{"formula": "Ca2RhGaN", "sg": "P4/mmm, no. 123", "xc": "PBEsol+DMFT", "largest lasting moment of a d shell in the paramagnet [μB]": 0.050, "largest instantaneous moment of a d shell [μB]": 1.213, "mass enhancement of the quasiparticles": 1.044}
{"formula": "In5Ga2P5As2", "sg": "R3m, no. 160", "case": "-0.75% biaxial strain in the (0001) plane", "xc": "r2SCAN", "volume [Å³ per atom]": 24.6}
{"formula": "delafossite silver aluminate", "sg": "R-3m, no. 166", "measured": "a = 2.89, c = 18.27 Å (3-layer polytype, powder)", "xc": "r2SCAN", "lattice constant a [Å]": 2.880, "lattice constant c [Å]": 18.39, "density [g/cm³]": 6.293, "mean distance to the nearest neighbour [Å]": 1.966, "mean distance from Al to its 6 nearest neighbours [Å]": 1.917}
{"formula": "CrAl2ScN", "sg": "P4/mmm", "xc": "HSE06", "remark": "doubtful: it relaxed to a cell whose proportions differ from the given one's by over 8%", "formation energy [eV per atom]": -0.09}
{"formula": "PdAg", "sg": "Fd-3m", "xc": "r2SCAN", "resistivity at 300 K [μΩ cm]": 3.7}
{"formula": "Ta5NbC6", "sg": "P-62m, no. 189", "xc": "LDA", "remark": "doubtful: it includes the strain energy of another functional's geometry", "formation energy [eV per atom]": -0.14}
{"formula": "B2PAs", "sg": "Pmc21, no. 26", "case": "+1.2% biaxial strain in the (001) plane", "xc": "r2SCAN-L", "volume [Å³ per atom]": 13.0}
{"formula": "Zr3HfTi2Ge2Si", "sg": "Amm2, no. 38", "xc": "r2SCAN", "calculated band gap [eV]": 0.00}
{"formula": "Ti3Ag", "sg": "Pm-3n, no. 223", "case": "-2% biaxial strain in the (001) plane", "xc": "EAM (force field)", "lowest optical phonon at the zone centre (negative if imaginary) [cm⁻¹]": 65.38}
{"formula": "TiCu3S4", "sg": "I-42m, no. 121", "xc": "HSE06", "volume [Å³ per atom]": 18.8}
{"formula": "Hf2VW", "sg": "Fm-3m", "xc": "PET-OMat-S (machine-learned potential)", "lowest optical phonon at the zone centre (negative if imaginary) [cm⁻¹]": 79.70}
{"formula": "Ca2N2S", "sg": "C2/c, no. 15", "case": "-0.8% uniaxial strain along [010]", "xc": "r2SCAN", "longest distance from Ca to its first shell of neighbours [Å]": 2.875, "mean transverse strain [%]": 0.188}
{"formula": "MoP4", "sg": "C2/m", "xc": "r2SCAN", "electron-phonon coupling constant λ": 0.456, "electrons' mean free path at 300 K [nm]": 9.845}
{"formula": "Pb2SeTe", "sg": "Pmm2, no. 25", "case": "+2.4% uniaxial strain along [010], other dimensions held", "xc": "HSE06", "remark": "without LO-TO splitting", "highest zone-center phonon frequency [cm⁻¹]": 96}
{"formula": "Al3NPAs", "sg": "P3m1, no. 156", "case": "+1% biaxial strain in the (11-20) plane", "xc": "HSE12", "calculated band gap [eV]": 0.36}
{"formula": "Na2SiSeO6", "sg": "R3", "case": "on the lattice of Na2SiTeO6", "xc": "r2SCAN", "remark": "without LO-TO splitting", "highest zone-center phonon frequency [cm⁻¹]": 743}
{"formula": "La3CuGe3", "sg": "Imm2, no. 44", "case": "-1% biaxial strain in the (001) plane", "xc": "PBEsol", "remark": "without LO-TO splitting", "highest zone-center phonon frequency [cm⁻¹]": 247}
{"formula": "W2MoAl", "sg": "P42/mmc", "xc": "r2SCAN", "volume [Å³ per atom]": 15.3}
{"formula": "Ta4Cr", "sg": "R-3m, no. 166", "xc": "PET-OMAD-S (machine-learned potential)", "lowest optical phonon at the zone centre (negative if imaginary) [cm⁻¹]": 112.3}
{"formula": "K2InTlI6", "sg": "R3, no. 146", "xc": "r2SCAN", "hole mass (harmonic mean over directions) [m_e]": 1.133}
{"formula": "L12 Pt3Cd", "xc": "GAM", "density of states within about 0.2 eV of the Fermi level [states/eV per atom]": 1.038, "mean Fermi velocity [10⁵ m/s]": 3.745}
{"formula": "Tl2In3P3S3", "sg": "Pm, no. 6", "xc": "PBEsol", "shear modulus (Hill average) [GPa]": 12.85, "Young's modulus (Hill average) [GPa]": 34.20, "highest zone-centre vibration of the computed cell [cm⁻¹]": 345.0, "energy of mixing from In5P3S3 and Tl5P3S3 in the Pmm2 structure [meV/atom]": 6.276, "Poisson's ratio (Hill average)": 0.331, "longitudinal speed of sound in a polycrystal [km/s]": 3.098}
{"formula": "strontium hafnate (SrHfO3)", "sg": "R-3c, no. 167", "measured": "SrHfO3 (cubic perovskite, Pm-3m): band gap = 6.1 eV", "xc": "HSE06", "calculated band gap [eV]": 5.78}
{"formula": "MgTaIrZn", "sg": "F-43m, no. 216", "xc": "HSE06", "remark": "doubtful: it includes the strain energy of another functional's geometry", "formation energy [eV per atom]": -0.40}
{"formula": "TaIrSn", "sg": "F-43m, no. 216", "measured": "optical gap = 2.4 eV (diffuse reflectance)", "xc": "RS-DDH", "calculated band gap [eV]": 1.28}
{"formula": "WV2C2", "sg": "R-3m, no. 166", "xc": "HSE06", "calculated band gap [eV]": 0.00}
{"formula": "In2Ga2AlAs5", "sg": "I-4m2, no. 119", "xc": "r2SCAN", "remark": "without LO-TO splitting", "highest zone-center phonon frequency [cm⁻¹]": 367}
{"formula": "ZrRhNiCu", "sg": "Pmmm, no. 47", "case": "+1.5% uniaxial strain along [001]", "xc": "HSE06", "remark": "without LO-TO splitting", "highest zone-center phonon frequency [cm⁻¹]": 230}
{"formula": "Zr2CuAl", "sg": "Pmmm, no. 47", "xc": "SCAN", "calculated band gap [eV]": 0.00}
{"formula": "Sr4HfPbO8", "sg": "P2/m, no. 10", "case": "+4.5% shear strain between [001] and [010]", "xc": "r2SCAN", "mean distance to the nearest neighbour [Å]": 2.236, "shortest distance from Sr to its first shell of neighbours [Å]": 2.471, "longest distance from Sr to its first shell of neighbours [Å]": 2.932}
{"formula": "B27-titanium monoboride", "measured": "volume = 10.67 Å³/atom (diffraction)", "xc": "PET-OMat-S (machine-learned potential)", "volume [Å³ per atom]": 10.7}
{"formula": "MgSc2Ga", "sg": "P4/mmm", "xc": "PET-OMat-S (machine-learned potential)", "remark": "doubtful: it relaxed to a cell whose proportions differ from the given one's by over 8%", "bulk modulus [GPa]": 62}